First-principles data

* tetragonal BaSrCaWO₆ (I4̄), (110) surface plane: HSE06, as a correction to r2SCAN (remark: from the mean of two faces 1.4 eV apart; about 1.3 eV more on a face of like energy) HSE06 electron affinity 1.46 eV, IP (HSE06, most stable facet) 6.02 eV
* LTO La₂NiO₄, (001) surface plane: HSE06, as a correction to r2SCAN+U (remark: about 2.0 eV less on a face of like energy) HSE06 electron affinity 2.16 eV, ionisation potential at the HSE06 level 5.58 eV
* orthorhombic CsSnI₃ (cesium tin iodide) (Pnma), (100) surface plane: HSE06, as a correction to r2SCAN (remark: about 0.4 eV more on a face of like energy) HSE06 electron affinity 3.11 eV, IP (HSE06, most stable facet) 5.83 eV; vs lab value: CsSnI3 (Pnma): ionisation energy = 5.63 eV (powder, He I UPS after Ar sputtering)
* MgAl2O4 spinel (Fd-3m), (100) surface: HSE06, as a correction to r2SCAN HSE06 electron affinity 0.18 eV, ionisation potential at the HSE06 level 7.39 eV
* γ-TeO₂, (011) surface plane: HSE06, as a correction to r2SCAN (remark: about 0.6 eV less on a face of like energy) HSE06 electron affinity 2.63 eV, ionisation potential at the HSE06 level 6.88 eV
* monoclinic Cu₂CdSiTeS₃ (Cm), (111) surface plane: HSE06, as a correction to r2SCAN (remark: a learned potential puts a cut that couldn't be used 0.12 J/m² lower) HSE06 electron affinity 4.00 eV, IP (HSE06, most stable facet) 5.71 eV
* monoclinic Cu₂CdGeTe₃Se (Cm), (001) surface plane: HSE06, as a correction to r2SCAN HSE06 electron affinity 4.28 eV, IP (HSE06, most stable facet) 5.01 eV
* M-GdTaO₄, (010) surface plane: HSE06, as a correction to r2SCAN HSE06 electron affinity 2.72 eV, ionisation potential at the HSE06 level 8.45 eV